Q: What does HSE03 give for YInO3 in Pnma?
A: The theoretical largest gap near EF is 4.055 eV and the theoretical E_gap (HOMO-LUMO) is 4.055 eV.
When YInO3 (P63cm) is measured, the band gap is 3.8 eV (powder, diffuse reflectance edge).

Task: estimate the DFT-HSE06 result for a neutral O vacancy (site 3 of 6) in MgGaAlO4 in Cm (28-atom cell).
Answer: theoretical largest gap near EF 3.502 eV and theoretical E_gap (HOMO-LUMO) 3.502 eV

Task: estimate the DFT-HSE06 result for a Na atom occupying a Sr lattice site in α-SrTa2O6 (1 in every 4 substituted) (remark: doubtful: a hybrid seldom loses a moment, so this one has probably kept a false state from its start).
Answer: theoretical largest gap near EF 4.534 eV, theoretical E_gap (HOMO-LUMO) 0.000 eV, net spin magnetization integrated over the cell 0.000 μB and maximum atom-resolved spin moment 0.007 μB
When undoped SrTa2O6 (Pnma) is measured, the band gap is 4.4 eV (powder, diffuse-reflection absorption spectroscopy).

Task: estimate the B3PW91 result for wurtz-stannite Cu2CdSiS4.
Answer: theoretical largest gap near EF 2.649 eV and theoretical E_gap (HOMO-LUMO) 2.649 eV
Experimentally, it has a band gap of 2.45 eV (wurtz-stannite, 300 K, indirect).

Task: estimate the DFT-HSE06 result for a Zr atom occupying an In lattice site in chalcopyrite CuInS2 in No. 122 (1 in every 8 substituted) (remark: doubtful: the moment doesn't fit the electron count, so bands are partly filled on this k-mesh).
Answer: theoretical largest gap near EF 1.346 eV, theoretical E_gap (HOMO-LUMO) 0.000 eV, net spin magnetization integrated over the cell 0.751 μB and maximum atom-resolved spin moment 0.405 μB
Experimentally, undoped CuInS2 (chalcopyrite, I-42d) has a band gap of 1.53 eV.

Task: estimate the DFT-r2SCAN result for a neutral Ca antisite on the Pb site (site 2 of 2) in CaPb4S5 in No. 71 (supercell of 30 atoms).
Answer: theoretical largest gap near EF 1.458 eV and theoretical E_gap (HOMO-LUMO) 1.458 eV

Task: estimate the DFT-HSE06 result for a Hg atom occupying a Cd lattice site (site 2 of 3) in KLiCd3O4 in No. 8 (Hg doping level: 16.7%).
Answer: theoretical largest gap near EF 1.927 eV and theoretical E_gap (HOMO-LUMO) 1.927 eV

Task: estimate the HSE06+D3(BJ) result for Zr2TiSnS8 in No. 10.
Answer: theoretical largest gap near EF 0.557 eV and theoretical E_gap (HOMO-LUMO) 0.557 eV

Q: What does HISS give for In2S3 in No. 167?
A: The theoretical largest gap near EF is 2.174 eV and the theoretical E_gap (HOMO-LUMO) is 2.174 eV.
Measurements on In2S3 (I41/amd) find a band gap of 2.1 eV.

Q: What does DFT-HSE06 give for a Zn atom occupying a Mg lattice site in MgGa2HfO6 in No. 146 (1 in every 4 substituted)?
A: The theoretical largest gap near EF is 5.211 eV and the theoretical E_gap (HOMO-LUMO) is 5.211 eV.

Task: estimate the DFT-PBEsol result for a neutral Rb vacancy defect in RbMg4P2As in No. 123 (supercell of 32 atoms).
Answer: theoretical largest gap near EF 1.122 eV and theoretical E_gap (HOMO-LUMO) 0.000 eV

Task: estimate the B3PW91 result for O substituting for F in SrY2F8 in P4/mmm (1 in 24).
Answer: theoretical largest gap near EF 4.181 eV, theoretical E_gap (HOMO-LUMO) 4.181 eV, net spin magnetization integrated over the cell 1 μB and maximum atom-resolved spin moment 0.742 μB